Simulation summary

[r2SCAN+rVV10] NaMn4AsSe3 in No. 1: computed energy gap = 1.25 eV
[r2SCAN meta-GGA] HfCuSn in No. 186: enthalpy of formation = -0.29 eV per atom
[r2SCAN+D4] SBr2 in No. 122: net magnetization = 0.00 μB per atom
[r2SCANh] monoclinic Sr2CoWO6: mass per unit volume = 6.91 g/cm3
[r2SCAN+U] Ca2Ni5O8 in No. 12: net magnetization = 0.27 μB per atom
[r2SCAN meta-GGA] CaAu2Si2 in No. 139: G = 41 GPa, E = 108 GPa
[HSE06 hybrid DFT] Cs4SrSn3Se9 in R3: computed energy gap = 2.63 eV
[HSE06 hybrid DFT] Ba2In4Ga2S11 in No. 1: computed smallest direct gap = 2.88 eV
[r2SCAN+U] Rb3MnO4 in P21/m: enthalpy of formation = -1.78 eV per atom
[HSE06 hybrid DFT] ZnSc2S4 thiospinel: computed smallest direct gap = 1.59 eV, mass per unit volume = 3.25 g/cm3 [experiment: optical gap = 2.1 eV (at 300 K, by optical measurement)]
[r2SCAN+rVV10] Ga3SbTe3 in No. 8: volume = 30.2 Å³/atom
[r2SCAN meta-GGA] C14 LaOs2: bulk elastic modulus = 182 GPa